DFT results

crystal	symmetry	system	functional	result	expt.
Ra2AsI	R-3m	-3% uniaxial strain along [11-20], other dimensions held	DFT (PBEsol)	calculated energy band gap 0.97 eV	-
Sr4CdPbP2As2	Pm, no. 6	-	DFT (PBEsol)	average electron effective mass 0.79 m_0	-
PbSnO3	R-3, no. 148	-	vdW-DF-cx	calculated energy band gap 3.24 eV	PbSnO3 (Fd-3m): band gap = 2.8 eV (powder, UV-vis diffuse reflectance)
AlB2P2As	I-4m2	+2% biaxial strain in the (001) plane	AM05	mean atomic volume 15.4 Å3/atom	-